Calculated properties

ZrOF2 in Pca21 by r2SCAN+rVV10 shifted to the HSE06 gap => refractive index n along [100] at λ = 589 nm 1.81, refractive index n along [010] at λ = 589 nm 1.81, index of refraction along c at a wavelength of 589 nm 1.83
Y₃PTe₂ in #12 by r2SCAN+rVV10 (remark: metallic, and in good metals electrons carry most of the heat) => ratio of bulk modulus to shear modulus 1.65, speed of longitudinal sound waves 4.80 km/s, speed of sound (transverse waves) 2.78 km/s, v_m 3.09 km/s, T_Debye 307 K, minimum lattice thermal conductivity κ_min 0.64 W/(m·K)
type-II clathrate Na₃Si₁₇ by r²SCAN => ΔH_f 0.00 eV/atom
Pd₅InSn in #123 by r²SCAN => intraband plasma frequency 5.27 eV, √⟨v_F²⟩ 8.49 ×10⁵ m/s, interconnect figure of merit ρλ 15.7 ×10⁻¹⁶ Ω m², smallest principal plasma frequency 5.07 eV, ω_p,max 5.64 eV, product of bulk resistivity and mean free path (ρ_0λ) along the optimal axis 13.9 ×10⁻¹⁶ Ω m²
TbNi(SO₄)(OH)₃ in #62 by r2SCAN+U => S 3p PDOS per atom integrated over occupied states 1.2, barycentre of the filled part of the S 3p band referenced to the valence band edge E_v -7.22 eV, O 2p PDOS per atom integrated over occupied states 5.0, barycentre of the filled part of the O 2p band referenced to the valence band edge E_v -3.64 eV
Ca₂Rh₂Sb in #15 by r²SCAN => Ca 3d PDOS at E_F (states/eV/Ca atom) 0.11, Rh 4d PDOS at E_F (states/eV/Rh atom) 0.25, Sb 5s PDOS at E_F (states/eV/Sb atom) 0.030, Sb 5p PDOS at E_F (states/eV/Sb atom) 0.20
C₆H₁₈I₆N₂Pb in #14 by HSE => calculated E_g^dir 2.88 eV, calculated band gap with SOC 2.00 eV, calculated lowest direct energy gap with spin–orbit effects 2.00 eV
silver gallium oxide in #122 by r²SCAN => incompressibility 114 GPa [expt.: AgGaO2 (delafossite, R-3m): bulk modulus 172 GPa (powder, high-pressure X-ray diffraction)]
Bi₂CuAlS₅ in #36 by r2SCAN shifted to the HSE06 gap => refractive index n along [100] at λ = 589 nm 3.41, refractive index n along [010] at λ = 589 nm 3.34, index of refraction along c at a wavelength of 589 nm 3.55
Ti₄Ru₃Pd in #47 by r²SCAN => ΔH_f -0.71 eV/atom
MgCo2Al9 in P6/mmm by r²SCAN => wavelength of the dip in reflectivity 700 nm, reflectance at the dip minimum 51 %
La₂W₂C₃ in #12 by r²SCAN => absorption cross section per unit volume of a small sphere in water from 400 to 700 nm 18 μm²/μm³, absorption cross section per unit volume of a small sphere in water from 700 to 1350 nm 5.7 μm²/μm³
Y₂CuZn in #123 by r²SCAN => electric field gradient V_zz at Zn -0.73 ×10²¹ V/m², EFG asymmetry parameter η at the Zn site 0.00, modulus of the zinc nuclear quadrupole coupling e²Qq/h 2.15 MHz, highest NQR transition frequency for Zn 0.645 MHz
Cs₂ZnSiO₄ in #36 by r²SCAN => calculated bandgap 4.12 eV
RbAg₂InBr₆ in #146 by r2SCAN+rVV10 => hole effective mass m_h* in the (001) plane 2.3 m_0, hole mass parallel to the c-axis 1.1 m_0
KLaAg₂Sb₂ in #164 by r2SCAN+rVV10 => conduction-band density-of-states effective mass 1.6 m_0, effective conduction band density of states (300 K) 4.9e+19 cm⁻³, splitting between the lowest and second-lowest conduction bands 1.18 eV, effective mass (holes) 0.18 m_0, m*_DOS,h 0.49 m_0, effective DOS N_v (T = 300 K) 8.7e+18 cm⁻³